Calculated properties

* Zn6SeTe5 (Pmm2), Al substituting for Zn (site 1 of 4), 1 in 12: HSE06 hybrid DFT calculated widest gap near the Fermi level 1.608 eV, calculated gap between filled and empty levels 0.000 eV
* CdCr<sub>2</sub>SnO<sub>6</sub> (R3, rhombohedral), In substituting for Cd (InCd), substituted fraction x = 1/4: DSH (remark: doubtful: the moment doesn't fit the electron count, so bands are partly filled on this k-mesh) calculated widest gap near the Fermi level 3.511 eV, calculated gap between filled and empty levels 0.000 eV, net spin moment of the cell 24.75 μB, largest spin moment on one atom 3.007 μB
* Sc<sub>2</sub>InAl<sub>3</sub>N<sub>6</sub> (P-3m1, trigonal), neutral N interstitial (N<sub>i</sub>), 48 atoms per supercell: DFT (PBEsol) calculated widest gap near the Fermi level 0.856 eV, calculated gap between filled and empty levels 0.000 eV
* Cu<sub>3</sub>TaS<sub>3</sub>Te (R3m, rhombohedral), Co substituting for Cu (CoCu), substituted fraction x = 1/12: HSE06 hybrid DFT calculated widest gap near the Fermi level 2.348 eV, calculated gap between filled and empty levels 2.348 eV, net spin moment of the cell 2 μB, largest spin moment on one atom 1.940 μB
* alpha-Si<sub>3</sub>N<sub>4</sub>: DFT-LDA calculated widest gap near the Fermi level 4.558 eV, calculated gap between filled and empty levels 4.558 eV [experiment: optical gap = 5.6 eV (powder, diffuse reflectance edge)]
* monoclinic RbK₃Cu₂As₂ (Pm), point defect Zn_Cu, substitution level 1/8: HSE06 hybrid DFT calculated widest gap near the Fermi level 1.270 eV, calculated gap between filled and empty levels 0.000 eV
* LiBaBO<sub>3</sub> (P2<sub>1</sub>/c, monoclinic), Mn substituting for Li (MnLi), substituted fraction x = 1/4: PBE0-1/3 (remark: doubtful) calculated widest gap near the Fermi level 2.971 eV
* orthorhombic Bi<sub>2</sub>SiO<sub>5</sub> (Cmc2<sub>1</sub>, orthorhombic), H substituting for O (HO) (1-fold site), substituted fraction x = 1/20: HSE06 hybrid DFT calculated widest gap near the Fermi level 3.747 eV, calculated gap between filled and empty levels 0.000 eV
* Mg2InVO6 (R3), neutral V-on-In antisite, 40-atom cell: r2SCANh calculated widest gap near the Fermi level 1.936 eV, calculated gap between filled and empty levels 0.000 eV, net spin moment of the cell 2 μB, largest spin moment on one atom 0.626 μB
* MgZn<sub>2</sub>S<sub>3</sub> (I-4m2, tetragonal), As substituting for S (AsS) (next to 4 Zn), 16.7% As doping: r2SCAN meta-GGA calculated widest gap near the Fermi level 2.334 eV, calculated gap between filled and empty levels 0.000 eV
* Cd5HgS3Se3 (P3m1), neutral Cd-on-Hg antisite, 48-atom cell: HSE06 hybrid DFT calculated widest gap near the Fermi level 1.195 eV, calculated gap between filled and empty levels 1.195 eV
* CdHgSeTe (P-4m2), As substituting for Te (next to 4 Hg), 1 in 8: HSE06 hybrid DFT calculated widest gap near the Fermi level 0.350 eV, calculated gap between filled and empty levels 0.000 eV
* MgZn2O3 (P-3m1), neutral H interstitial, 48-atom cell: DFT (PBEsol) calculated widest gap near the Fermi level 1.356 eV, calculated gap between filled and empty levels 0.000 eV [experiment: MgZn2O3 (alloy, P63mc): band gap = 3.99 eV (film, optical transmission)]
* Zr2Pt2AlBi (Fdd2), Co substituting for Pt, 1 in 8: HSE06 hybrid DFT (remark: doubtful: the k-mesh, or the interpolation on it, may be too coarse) calculated widest gap near the Fermi level 1.126 eV
* Th3P4-type Hf<sub>3</sub>N<sub>4</sub>, Cl substituting for N (ClN), substituted fraction x = 1/16: HSE06 hybrid DFT calculated widest gap near the Fermi level 2.000 eV, calculated gap between filled and empty levels 0.000 eV [experiment: undoped Hf3N4 (cubic (c-Hf3N4), I-43d): band gap = 1.8 eV]
* Cd<sub>5</sub>InHg<sub>2</sub>Zn<sub>4</sub>S<sub>12</sub> (P3m1, trigonal), intermediate defect pair: r2SCAN meta-GGA calculated widest gap near the Fermi level 0.713 eV, calculated gap between filled and empty levels 0.000 eV
* Hf<sub>3</sub>ZrS<sub>4</sub>Se<sub>4</sub> (P2/m, monoclinic): HSE06+D3(BJ) calculated widest gap near the Fermi level 1.190 eV, calculated gap between filled and empty levels 1.190 eV
* PbHfO<sub>3</sub> (R3m, rhombohedral), neutral O-site vacancy (VO), 35 atoms per supercell: HSE06 hybrid DFT calculated widest gap near the Fermi level 1.876 eV, calculated gap between filled and empty levels 1.721 eV [experiment: undoped PbHfO3 (perovskite, Pbam): band gap = 3.4 eV (optical measurement)]
* Nb<sub>2</sub>AsP (C2, monoclinic), Hf substituting for Nb (HfNb) (site 5 of 5), substituted fraction x = 1/16: HSE06 hybrid DFT (remark: doubtful: the k-points may have missed a band edge, or a crossing of bands) calculated widest gap near the Fermi level 0.223 eV
* delafossite ScCuO<sub>2</sub> (R-3m, rhombohedral), Bi substituting for Cu (BiCu), substituted fraction x = 1/7: HSE06 hybrid DFT calculated widest gap near the Fermi level 0.992 eV, calculated gap between filled and empty levels 0.965 eV, net spin moment of the cell 2 μB [experiment: undoped ScCuO2 (3-layer polytype, R-3m): optical gap = 3.88 eV (powder, UV-vis absorption spectra)]
* CsNa<sub>2</sub>P (Pmmn, orthorhombic): DSH calculated widest gap near the Fermi level 1.326 eV, calculated gap between filled and empty levels 1.326 eV
* Mg<sub>2</sub>YBiO<sub>6</sub> (R3, rhombohedral), neutral antisite Y on the Mg sublattice (YMg) (site 1 of 2), 40 atoms per supercell: HSE06 hybrid DFT calculated widest gap near the Fermi level 3.155 eV, calculated gap between filled and empty levels 0.000 eV
* chalcopyrite AgGaSe<sub>2</sub> (I-42d, tetragonal): DD-RSH-CAM calculated widest gap near the Fermi level 1.822 eV, calculated gap between filled and empty levels 1.822 eV [experiment: band gap = 1.8 eV (chalcopyrite, 298 K, direct)]
* BiSBr (P2<sub>1</sub>/m, monoclinic), neutral S-site vacancy (VS), 24 atoms per supercell: r2SCAN+D3(BJ) calculated widest gap near the Fermi level 1.522 eV, calculated gap between filled and empty levels 1.522 eV [experiment: undoped BiSBr (Pnma): optical gap = 1.96 eV (optical absorption)]